Benchmark for BaCu2SnS4 (P3121)

Lattice constant a: calculated: r²SCAN 6.39 Å | expt.: 6.353 Å (single crystal, 296 K, single-crystal X-ray diffraction)
Lattice constant c: calculated: r²SCAN 15.71 Å | expt.: 15.788 Å (single crystal, 296 K, single-crystal X-ray diffraction)
Debye temperature: calculated: r²SCAN 287 K | expt.: 275 K (from the low-temperature heat capacity, on a polycrystal)